Calculated properties

formula & space group & case & method & result & measured \\
\hline
CeC3O6H3 & R3m & +2% biaxial strain in the (0001) plane & DFT-LDA & magnetic moment per atom 0.08 μB/atom & - \\
EuBaHfTiO$_{6}$ & #216 & -1% equibiaxial strain in (001) & CHGNet 0.3.0+D3(BJ) (machine-learned potential) & volume 13.1 Å³/atom & - \\
SnTi$_{3}$Se$_{8}$ (tin titanium selenide) & #81 & - & DFT-LDA & m$_{h}$* (harmonic average over directions) 1.158 m_e & - \\
ZrSiO4 & Ima2 & at 3 GPa & GGA-PBEsol & calculated band-gap energy 4.59 eV & ZrSiO4 (body-centred tetragonal, I41/amd) at ambient pressure: band gap = 6.5 eV (approximate) \\
MgSnAs$_{2}$ (magnesium tin arsenide) & #160 & - & DFT-LDA & volume 26.9 Å³/atom & - \\
Ag$_{2}$CuSn intermetallic & #6 & - & GGA-PBE & calculated band-gap energy 0.00 eV & - \\
theta-Al$_{2}$O$_{3}$ & - & under uniaxial strain of -1.6% in the [010] direction & DFT-LDA & volume 9.1 Å³/atom & unstrained Al2O3 (C2/m): volume = 9.37 Å³/atom (diffraction) \\
Sn$_{2}$S$_{3}$O$_{12}$ & #148 & -1% equibiaxial strain in (0001) & rev-vdW-DF2 & unit-cell parameter a 8.428 angstrom; cell parameter along the c axis 23.46 angstrom; mass density 3.628 g cm⁻³; average nearest-neighbour interatomic distance 1.571 angstrom; shortest center-to-vertex distance in the S coordination polyhedron 1.453 angstrom; longest S bond length in the first coordination shell 1.529 angstrom & - \\
TiPtSi (titanium platinum silicide) & #62 & +1.2% equibiaxial strain in (100) & r2SCAN meta-GGA & strain energy per atom 4.488 meV atom⁻¹; average of the two in-plane principal stresses (tension taken as positive) 4.191 GPa & - \\
Hf$_{5}$AlSiC$_{3}$ & #160 & -1% equibiaxial strain in (0001) & GGA-PBEsol & unit-cell parameter a 3.225 angstrom; cell parameter along the c axis 49.51 angstrom; mass density 10.99 g cm⁻³; average nearest-neighbour interatomic distance 2.367 angstrom; shortest center-to-vertex distance in the Al coordination polyhedron 2.981 angstrom; longest Al bond length in the first coordination shell 3.225 angstrom & - \\
ordered Ga$_{0.75}$Al$_{0.25}$As & #38 & strained +6.75% in shear between [100] and [010] & GGA-PBEsol & wavenumber of the lowest-lying optical phonon at the Brillouin zone centre (negative if imaginary) 54.97 cm⁻¹ & - \\
CdMgSn2O6 & R3 & +1.2% biaxial strain in the (11-20) plane & GGA-PBE & cell parameter along the c axis 14.82 angstrom; mass density 6.127 g cm⁻³; average nearest-neighbour interatomic distance 2.094 angstrom; shortest center-to-vertex distance in the O coordination polyhedron 2.065 angstrom; longest O bond length in the first coordination shell 2.283 angstrom; lattice strain perpendicular to the (11$\bar{2}$0) planes -0.896 % & - \\